r²SCAN predicts that Ti4ScN6 (Cmcm, orthorhombic) has a V/N of 10 Å³/atom.

r2SCAN+rVV10 predicts that K2PbTeCl2 (I4/mmm) has a V/N of 32 Å³/atom.

r²SCAN gives RhNi6Li2H9 (P-31m, trigonal) a V/N of 7 Å³/atom.

r²SCAN gives Hf2LuCaN4 (R-3m, rhombohedral) a V/N of 13 Å³/atom.

r2SCAN+rVV10 gives chalcopyrite silver gallium selenide a V/N of 24 Å³/atom. Measurements on it find a volume of 24.42 Å³/atom (diffraction).

r2SCAN+rVV10 predicts that lithium gallium telluride (P-4m2, tetragonal) has a V/N of 29 Å³/atom.

r²SCAN gives GaTi5HfSbH2 (P4/mmm, tetragonal) a V/N of 14 Å³/atom.

r2SCAN+rVV10 predicts that vanadium monosulfide (P6_3/mmc, hexagonal) has a V/N of 15 Å³/atom. In experiments on it, the volume is 14.21 Å³/atom (diffraction).

r2SCAN+rVV10 predicts that HgAu2AsP (Cmc2_1, orthorhombic) has a V/N of 22 Å³/atom.

r2SCAN+rVV10 predicts that antimony oxychloride (P4/nmm, tetragonal) has a V/N of 18 Å³/atom. In the lab, SbOCl (P21/c) shows a volume of 22.66 Å³/atom (diffraction).

r²SCAN gives Os6VTiB16 (P-6m2, hexagonal) a V/N of 9 Å³/atom.

HSE06 predicts that Sr2Cu7O9 (P42/mmc) has a V/N of 11 Å³/atom.

r2SCAN+rVV10 predicts that molybdenum trioxide (Ama2, orthorhombic) has a V/N of 15 Å³/atom. Experimentally, MoO3 (Pnma) has a volume of 12.69 Å³/atom (diffraction).

PBEsol predicts that BiIn2K2Sb (P4/nmm, tetragonal) has a V/N of 36 Å³/atom.

r²SCAN gives PtHfO4 (P2/c) a V/N of 12 Å³/atom.

PBEsol predicts that GaNi2As (Pmmn, orthorhombic) has a V/N of 14 Å³/atom.

r²SCAN predicts that Al2Zr5B8 (P-3m1, trigonal) has a V/N of 12 Å³/atom.

r²SCAN predicts that orthorhombic barium bromide has a V/N of 35 Å³/atom. Measurements on it find a volume of 33.90 Å³/atom (diffraction).

HSE06 predicts that TaZrLaSrO4N2 (Pc, monoclinic) has a V/N of 13 Å³/atom.

r²SCAN predicts that Au7Pd5 (C2/m, monoclinic) has a V/N of 16 Å³/atom.

r²SCAN predicts that Bi8Sn2CuIr4Co5Zr10 (P-4, tetragonal) has a V/N of 21 Å³/atom.

r²SCAN predicts that Be4Cu4Ni5Ge (P4/mmm, tetragonal) has a V/N of 10 Å³/atom.

r²SCAN predicts that InPF6 (R-3, rhombohedral) has a V/N of 14 Å³/atom.

r2SCAN+rVV10 predicts that V2Ti4O13 (C2/c, monoclinic) has a V/N of 10 Å³/atom.